## W4Ag [I4/mmm]
r2SCAN results
ΔHf: 0.5 eV per atom

## RbCdIrBr4Cl2 [C2]
r²SCAN+D3(BJ)-ATM+SOC results
ΔHf: -1.2 eV per atom

## Sr2PbO4-type Cd2SnO4
PET-OMAD-S (machine-learned potential) results
volume per atom: 13 Å3/atom
measured: volume 12.51 Å³/atom (diffraction)

## Ti3Fe2Zn [P4/mmm]
HSEsol results
volume per atom: 13 Å3/atom

## TaPd [P4/nmm]
optPBE-vdW results
electronic density of states near the Fermi level (within about 0.4 eV): 0.686 states/eV per atom

## Ti5Ru [Cmmm], +2% [100] uniaxial strain
CHGNet 0.3.0 (machine-learned potential) results
remark: doubtful: it relaxed to a cell whose proportions differ from the given one's by over 8%
strain energy: 1.199 meV/atom
uniaxial stress (tension positive): 1.167 GPa

## Cu3TaS2Te2 [Cmm2]
r2SCAN results
remark: without LO-TO splitting
highest-frequency Γ mode without LO–TO splitting: 409 cm-1

## ZrSi3C4 [P-4m2]
HSE06 results
calculated energy gap: 1.3 eV

## huanzalaite (MgWO4)
PET-OMAD-S (machine-learned potential) results
min. optical phonon freq. at Γ (imag. as negative): 96.95 cm-1

## Cs4Cu4Te3Se [Cm], -4.5% [100] uniaxial strain
PBEsol+D3 results
volume per atom: 37 Å3/atom

## WZrS2Se2 [P3m1]
r²SCAN+rVV10 results
remark: without LO-TO splitting
highest-frequency Γ mode without LO–TO splitting: 390 cm-1

## Sc2ZnSnO6 [R3], +2% uniaxial strain along [0001]
PBEsol results
volume per atom: 12 Å3/atom

## Zr4TiNbN6 [P3m1]
SevenNet-0 (machine-learned potential) results
ΔHf: -1.6 eV per atom

## Ga4NPAs2 [Pm]
PBEsol results
volume per atom: 19 Å3/atom

## TiGaAl [P4/nmm]
MACE-MPA-0 (machine-learned potential) results
min. optical phonon freq. at Γ (imag. as negative): 87.54 cm-1

## L12 CrPd3 [Pm-3m]
r2SCAN results
remark: not the ground state
total magnetic moment per atom: 0.8 μB per atom

## CaInF6 [Fm-3m]
PET-MAD-S 1.6 (machine-learned potential) results
volume per atom: 20 Å3/atom

## ordered BaZn0.5Cd0.5 [P4/mmm]
HSE06 results
remark: without LO-TO splitting
highest-frequency Γ mode without LO–TO splitting: 91 cm-1

## SnBeSe2 [P6_3mc]
LDA results
min. optical phonon freq. at Γ (imag. as negative): 26.84 cm-1

## Na3As-type Li3P
PBEsol results
volume per atom: 15 Å3/atom
measured: volume 14.63 Å³/atom (167 K, diffraction)

## In5AlP3As3 [P3m1]
PBEsol results
volume per atom: 26 Å3/atom

## Ra2Ba3SrSe6 [Cm]
r2SCAN results
volume per atom: 37 Å3/atom

## NiSe2 [P-3m1]
PBEsol+DMFT results
maximum PM-phase persistent d-shell moment: 0.070 Bohr magnetons
largest instantaneous d-electron local moment: 0.995 Bohr magnetons
quasiparticle mass enhancement: 1.108

## Cu2GaAlOSe3 [P1], keeping the Cu2InAlOSe3 lattice
r2SCAN results
average nearest-neighbor distance ⟨dNN⟩: 2.099 angstrom
avg. 1NN shell distance (Ga site): 1.879 angstrom